Calculated properties

formula; space group; case; functional; remark; result; observed
V2Ce3N6; I4/mmm; -; r2SCAN; -; "maximum on-site magnetic moment 0.64 μ_B; μ_0M_s 0.00 T; unsigned degree of spin polarisation at E_F 0.0 %"; -
CuB6S3; R-3; -; PBE; -; average volume per atom 12.2 Å³ per atom; -
lead titanium oxide; R-3; -; r2SCANh; -; theoretical E_gap 3.14 eV; -
LaAgSn; F-43m; -; r2SCAN; -; heat of formation -0.66 eV per atom; -
NdLiS2; Pm; -; HSE06; 4f levels left out; theoretical direct band gap 0.90 eV; -
BaTeCl6; P6_3/m; -; r2SCAN+rVV10; -; "volumetric mass density 3.20 g/cc; energy above the convex hull of competing phases 85 meV atom⁻¹; cohesive energy (E_coh) 3.13 eV per atom"; -
RuAgF7; P2_1; -; r2SCAN+rVV10; -; "volumetric mass density 4.58 g/cc; cohesive energy (E_coh) 3.55 eV per atom"; -
Ca3Mn2B10; P2/m; no spin; r2SCAN; -; heat of formation -0.26 eV per atom; -
AlRh4FeSc2B2; P4/mbm; -; r2SCAN; -; heat of formation -0.90 eV per atom; -
TaLi2KO4; Ama2; gap: HSE06; the Bethe-Salpeter equation (on r2SCAN's bands); -; "BSE-calculated electron–hole binding energy of the lowest-lying spin-singlet exciton 1.192 eV; ΔE_ST 364.5 meV"; -
lithium hydroxide; P4/nmm; -; optB86b-vdW; -; theoretical band gap E_g of an isolated single layer 3.63 eV; -
Ni3HfMg2; P-3m1; -; r2SCAN; -; theoretical E_gap 0.00 eV; -
V3O5; Cmcm; -; r2SCAN; -; "maximum on-site magnetic moment 1.33 μ_B; μ_0M_s 0.66 T; unsigned degree of spin polarisation at E_F 100 %; magnetic energy difference ΔE = E_other − E_FM (lowest-energy other order) 13 meV per magnetic atom"; V3O5 (P2/c): ordered moment = 1.05 μB (for V, 1.5 K, neutron powder diffraction)
Ba2SrO6; P-62m; -; HSE06; -; theoretical direct band gap 4.57 eV; -
MgCuO2; P4/mmm; -; r2SCAN+rVV10; -; "maximum on-site magnetic moment 0.47 μ_B; μ_0M_s 0.00 T; magnetic energy difference ΔE = E_other − E_FM (lowest-energy other order) -51 meV per magnetic atom"; -
Pt3Li4O8; R-3m; compare: mixture; RPBE; -; E_g (RPBE) 1.25 eV; -